First-principles data

Ni8SnGe [C2/m]
functional: HSE03
remark: doubtful
density of electronic states g(E) within roughly 0.2 eV on either side of the Fermi level: 0.558 states/eV per atom

tetragonal Ba₂BrGaO₃ [P4/nmm], in the unit cell of Ba₂InO₃Br
functional: GAM
computed bandgap energy: 1.48 eV

tetragonal AgMg₂Pt [P4/mmm]
functional: PBEsol
volume per atom: 16.5 Å^3/atom

hexagonal GaN₂Nb₄Si [P6̄m2]
functional: HSE12
density of electronic states g(E) within roughly 0.2 eV on either side of the Fermi level: 0.344 states/eV per atom

trigonal ordered In₀.₅Ga₀.₅As₀.₇₅Sb₀.₂₅ [P3m1], (0001)-plane biaxial strain: -0.5%
functional: PBEsol
strain energy per atom: 0.494 meV per atom
avg. in-plane stress (+ = tension): -0.596 GPa

orthorhombic AsInS₄Zn [Imma]
functional: PBEsol
compression modulus: 77 GPa

rock-salt SeSn, uniaxially strained by -3% along [111]
functional: LDA
volume per atom: 25.4 Å^3/atom
observed: unstrained SeSn (Fm-3m): volume 27.27 Å³/atom (diffraction)

orthorhombic CuGeO₃ [Pmma], (001)-plane biaxial strain: +1%
functional: HSE06+D3(BJ)
remark: not the ground state
lowest zone-centre optic mode frequency (negative when imaginary): 51.89 cm⁻¹

rhombohedral AlCZr₂ [R3m]
functional: PET-MAD-S 1.6 (machine-learned potential)
volume per atom: 17.4 Å^3/atom

In4AlPAs4 [R3m], -2% uniaxial strain along [11-20]
functional: r²SCAN
volume per atom: 26.5 Å^3/atom

rhombohedral AsP₆Sb [R3]
functional: r2SCAN+D4
E_form: 0.09 eV/atom

hexagonal CuSnZr [P6₃mc], (0001)-plane biaxial strain: +1.5%
functional: r²SCAN
remark: without LO-TO splitting
top zone-centre optical mode: 197 cm⁻¹

tetragonal SiTa [I4₁md]
functional: HSE06
E_form: -0.17 eV/atom

tetragonal Ca₂Ir₂SiZn [P4mm]
functional: PBEsol
volume per atom: 20.1 Å^3/atom

GaAlN2 [R3m], -0.5% uniaxial strain along [11-20]
functional: PBEsol
volume per atom: 10.9 Å^3/atom

orthorhombic As₂Ge₂O [Cmc2₁]
functional: r2SCAN0+SOC
computed bandgap energy: 2.26 eV

orthorhombic AlNb₃Ru₄ [Cmmm]
functional: SOGGA
E_form: -0.38 eV/atom

Bi2Te3-type In₂Te₃, uniaxially strained by +4.5% along [112̄0]
functional: LDA
remark: doubtful: the result may owe much to the strain of another method's geometry
density of electronic states g(E) within roughly 0.2 eV on either side of the Fermi level: 0.326 states/eV per atom

Y2ScNa3O6 [C2/m]
functional: WC
remark: doubtful: it includes the strain energy of another functional's geometry
E_form: -2.88 eV/atom

orthorhombic PtSSn [Pca2₁]
functional: LDA
remark: doubtful: it includes the strain energy of another functional's geometry
E_form: -0.70 eV/atom

hexagonal AcCsSe₂ [P6₃/mmc], (112̄0)-plane biaxial strain: -0.8%
functional: PBEsol
remark: without LO-TO splitting
top zone-centre optical mode: 165 cm⁻¹

CsRbAg2Se2 [P4mm]
functional: r2SCAN+D3(BJ)
E_form: -0.78 eV/atom

sphalerite-type CdTe, uniaxially strained by +2% along [001]
functional: PBEsol
lowest zone-centre optic mode frequency (negative when imaginary): 139.9 cm⁻¹
direction-averaged lattice contribution to the thermal conductivity at 300 K: 6.786 W m⁻¹ K⁻¹
κ_L perpendicular to c at 300 K: 6.672 W m⁻¹ K⁻¹
κ_ph ∥ c at 300 K: 7.012 W m⁻¹ K⁻¹
isotopically pure lattice thermal conductivity κ_pure at 300 K, averaged over x, y and z: 6.952 W m⁻¹ K⁻¹
observed: unstrained CdTe (F-43m): thermal conductivity 0.06 W/(cm K) (298 K, approximate value), thermal conductivity 8 W/(m K) (295 K); unstrained CdTe (sphalerite, F-43m): thermal conductivity 5.85 W/(m K) (300 K)

tetragonal ordered Mg₀.₅Hg₀.₅Se₀.₂₅Te₀.₇₅ [P4̄m2]
functional: HSE06
computed bandgap energy: 1.25 eV

MgMnC2O6 [R-3]
functional: PBEsol
maximum local spin moment: 4.345 μB

orthorhombic Cu₂HgSe₂Te₂Ti [Fmm2]
functional: r²SCAN
E_form: -0.44 eV/atom

orthorhombic Ni₅Pb [Cmmm]
functional: vdW-DF-cx+SOC
net magnetic moment μ: 0.10 μ_B/atom

tetragonal OSn, uniaxially strained by -3% along [110]
functional: r2SCAN+D3(BJ)
volume per atom: 16.9 Å^3/atom
observed: unstrained OSn (P4/nmm): volume 18.13 Å³/atom (296 K, diffraction)

PdNi5 [P-6m2]
functional: HSE06
density of electronic states g(E) within roughly 0.2 eV on either side of the Fermi level: 0.359 states/eV per atom
spin polarization near the Fermi level: -31.88 %
maximum local spin moment: 1.145 μB

orthorhombic Ra₂S₃Sr [Immm]
functional: DD-PBE0
computed bandgap energy: 3.89 eV

orthorhombic AlCoNiRh [Pmmm]
functional: r²SCAN
remark: doubtful
compression modulus: 198 GPa

orthorhombic Ag₂CaSe₄Si [I222]
functional: r²SCAN
E_form: -0.80 eV/atom